Compound, Symmetry, Case, Functional, Remark, Result, lab value
tetragonal Mo3Ta3N4, P4mm, "O replacing N (site 4 of 4), 25% O substitution", AM05+U, -, density of states within about 0.4 eV of the Fermi level 0.314 states/eV per atom, -
trigonal ZnMg2O3, P-3m1, "N replacing O (next to 1 Mg and 4 Zn), 4.17% N substitution", DFT-PBE, -, net spin moment of the cell 1 μB; largest spin moment on one atom 0.687 μB, -
monoclinic SnZr2GeSi2N8, Pm, -, DFT (LDA), -, formation energy -1.05 eV per atom, -
Fe3CoB2, Fmm2, "(110) surface, 7.2 Å film", DFT-r2SCAN, -, work function 4.07 eV, -
rhombohedral magnesium silicon nitride (MgSiN2), R-3m, "(11-20)-oriented surface, t_film = 5.7 Å", DFT-r2SCAN, -, ionization potential 4.83 eV, -
orthorhombic CoTiSi, Pnma, "(001)-oriented surface, t_film = 13.8 Å", DFT-PBE, -, density of states within about 0.2 eV of the Fermi level 1.069 states/eV per atom, -
platinum ditelluride (PtTe2), -, "(10-10) thin film, with a thickness of about 14 Å", DFT-PBEsol, doubtful, density of states within about 0.2 eV of the Fermi level 0.361 states/eV per atom, -
α-lead difluoride, Pnma, "(010)-oriented surface, t_film = 7.7 Å", CHGNet 0.3.0 (machine-learned potential), -, surface energy 0.19 J/m², -
LiBiCl4, C2/m, -, HSE06@PBE, -, computed band gap 3.74 eV, -
SrAgCuSi, R3m, "(11-20) surface, 6.3 Å film", DFT (LDA), -, mean distance to the nearest neighbour 2.518 Å; distance between the film's outermost nuclei 5.279 Å; shortest distance between two atoms 2.256 Å, -
tetragonal Nb2ZrCN2, I4/mmm, "(001)-oriented surface, t_film = 6.7 Å", MACE-MPA-0 (machine-learned potential), -, surface energy 0.87 J/m², -
hexagonal Cu2TeSe, P-6m2, "(11-20)-oriented surface, t_film = 10.1 Å", DFT (LDA), -, work function 5.30 eV, -
rock-salt lutetium mononitride, -, "(001)-oriented surface, t_film = 7.0 Å", DFT-PBEsol, -, surface energy 1.34 J/m², -
wurtzite cadmium(II) selenide, P63mc, "(10-10)-oriented surface, t_film = 11.2 Å", HSE06@PBE, -, electron affinity 4.28 eV, "CdSe (hexagonal, P63mc): electron affinity 4.95 eV"
hexagonal InAg, P-6m2, "(11-20)-oriented surface, t_film = 8.1 Å", WC, doubtful: it includes the strain energy of another functional's geometry, surface energy 0.63 J/m², -
monoclinic hafnium orthosilicate (HfSiO4), P21/c, "(001)-oriented surface, t_film = 10.0 Å", rSCAN, doubtful: it includes the strain energy of another functional's geometry, surface energy 1.21 J/m², -
triclinic Al2Ga8AsP3Sb6, P1, -, PET-MAD-S 1.6+D3(BJ) (machine-learned potential), -, bulk modulus 61 GPa, -
monoclinic Nb3Hf5N8, P2/m, "neutral Nb vacancy defect (site 1 of 2), 32-atom cell, chemical potentials of the pure elements", PET-OMat-S (machine-learned potential), -, formation energy 0.46 eV, -
D022-Ga3Ti, -, -, PET-OMat-S (machine-learned potential), -, volume 15.9 Å³ per atom, volume 15.67 Å³/atom (diffraction)
orthorhombic Ni2PtFe, Pmmm, "(110)-oriented surface, t_film = 8.5 Å", DFT-PBE, -, work function 5.09 eV, -
cubic MgSr, Pm-3m, "(110)-oriented surface, t_film = 14.8 Å", PET-OMAD-S (machine-learned potential), -, surface energy 0.40 J/m², -
tetragonal niobium mononitride (NbN), I41md, -, MACE-MPA-0+D3(BJ) (machine-learned potential), -, formation energy -1.11 eV per atom, NbN (phase not stated): formation enthalpy -246.7 kJ/mol (298 K)
anti-CdI2-type Ti2O, P-3m1, "(11-20) surface, 8.9 Å film", PBE+U, doubtful: it includes the strain energy of another functional's geometry, surface energy 2.10 J/m², -
Zn2MnMgCl8, -, "Al replacing Zn in a sheet, site fraction 1/6", DFT-PBE, -, work function 3.81 eV, -
GeSb2SeTe3, R3m, "neutral Sb vacancy (next to 6 Te), under -1.5% of biaxial strain in the (0001) plane (on the ordered crystal's own axes), 28-atom cell", rVV10, -, mean outward shift of the defect site's first shell of neighbours -0.085 Å; largest shift of a host atom 0.463 Å, -
orthorhombic Ga2AlN3, Fmm2, -, HSE06@PBE, -, computed band gap 2.10 eV, "Ga2AlN3 (alloy, P63mc): band gap 4.09 eV (film, photoluminescence peak)"
fluorite-type In2Au, -, "(110)-oriented surface, t_film = 11.5 Å", DFT-PBE, doubtful, density of states within about 0.2 eV of the Fermi level 0.377 states/eV per atom, -
B2 CoGa, Pm-3m, "(110) surface, 10.2 Å film", DFT-PBEsol, -, work function 4.92 eV, -
Ga2Al3P2As3, R3m, "(11-20) surface, 7.9 Å film", DFT-PBE, -, computed band gap 1.15 eV, -
Hf3CN2, Immm, "(010) surface, 9.1 Å film", DFT-PBE, -, computed band gap 0.00 eV, -
rhombohedral In2TeSe, R3m, "atomically thin sheet, 2 ML", PBE+D3(BJ), doubtful, electron affinity 4.72 eV, -
ScInO3, C2/m, "(100) surface, 17.3 Å film", DFT-PBEsol, doubtful: it includes the strain energy of another functional's geometry, surface energy 1.13 J/m², -